DFT results

compound & observed & theory & isotropic Poisson ratio (VRH) & polycrystalline longitudinal sound velocity [km s⁻¹] & transverse sound velocity v$_t$ of the polycrystalline aggregate [km s⁻¹] & elastic Debye temperature θ$_D$ [K] \\
\hline
cubic ZrBaO$_3$ & Poisson's ratio = 0.31, Debye temperature = 544 K (from elastic constants, ultrasonic pulse echo) & BLYP & 0.243 & 6.618 & 3.854 & 509.3 \\